Computed values

MACE-MPA-0 (machine-learned potential) run on ordered Ga0.75Al0.25P0.5As0.5 (space group P3m1, #156), +1.6% strain applied along the [1-100] axis finished: volume per atom = 22.4 Å3/atom
r²SCAN run on Al2PSb (space group P-4m2), -1% biaxial strain in the (110) plane finished: volume per atom = 24.4 Å3/atom
HSE run on Na2TiCrSe4 (space group P2/m, #10) finished: volume per atom = 21.4 Å3/atom
GGA-PBEsol run on Sc3Rh2Pt (space group P4/mmm, #123) finished: volume per atom = 16.6 Å3/atom
r2SCAN+D3(BJ) run on Na2ThBr6 (space group P-31m, #162) finished: volume per atom = 33.0 Å3/atom
PET-OMat-S (machine-learned potential) run on In4GaN2Sb3 (space group R3m) finished: volume per atom = 26.0 Å3/atom
GGA-PBEsol run on Na4ZnAs2 (space group R-3m, #166), ε_biax = -1.6% in the (0001) plane finished: volume per atom = 25.8 Å3/atom
HSE run on Pd6AgAu3Sn2 (space group Cm) finished: volume per atom = 16.6 Å3/atom
r²SCAN run on SrPtP (space group P-6m2, #187) finished: volume per atom = 22.0 Å3/atom
HSE run on ordered In0.8Al0.2Sb (space group I-4m2, #119) finished: volume per atom = 33.8 Å3/atom
SevenNet-0 (machine-learned potential) run on VCrNi8 (space group P4/m, #83), ε_biax = -2.4% in the (001) plane finished: volume per atom = 10.8 Å3/atom
MACE-MPA-0 (machine-learned potential) run on LiCuAl2O4 (space group R-3m, #166), m/n superlattice, m = 1, n = 1 finished: volume per atom = 10.1 Å3/atom
rMS-RPBEl run on Ta2NbSi2 (space group P4/mbm, #127) finished: volume per atom = 15.7 Å3/atom
r²SCAN run on SnP2 (space group Pa-3) finished: volume per atom = 21.1 Å3/atom
GGA-PBEsol run on Au3C (space group R-3m, #166) finished: volume per atom = 18.8 Å3/atom
SevenNet-0 (machine-learned potential) run on NbMo2Si6 (space group C222, #21) finished: volume per atom = 14.0 Å3/atom
HSE run on ordered AgInS0.5Se1.5 (space group C2, #5) finished: volume per atom = 27.4 Å3/atom
r2SCAN+SOC run on ordered Zn0.5Hg0.5Te (space group P3m1, #156), ε_biax = -3% in the (11-20) plane finished: volume per atom = 30.9 Å3/atom
GGA-PBEsol run on Rb2Cu2HfS4 (space group C222, #21), +1.5% strain applied along the [001] axis finished: volume per atom = 23.5 Å3/atom
SevenNet-l3i5 (machine-learned potential) run on La2Rh4NiPtB2 (space group I4/mmm, #139) finished: volume per atom = 15.6 Å3/atom
HSE run on B2 TiRu (space group Pm-3m), -3% uniaxial strain along [111] finished: volume per atom = 14.1 Å3/atom [experiment: unstrained TiRu (Pm-3m): volume = 14.47 Å³/atom (diffraction)]
HSE run on IrSi2 (space group Cmce) finished: volume per atom = 14.5 Å3/atom
r²SCAN run on LaCu2P2 (space group I4/mmm, #139) finished: volume per atom = 17.1 Å3/atom
SevenNet-0 (machine-learned potential) run on Mg2GeO4 (space group I-42d, #122) finished: volume per atom = 12.6 Å3/atom [experiment: Mg2GeO4 (Fd-3m): volume = 10.01 Å³/atom (diffraction)]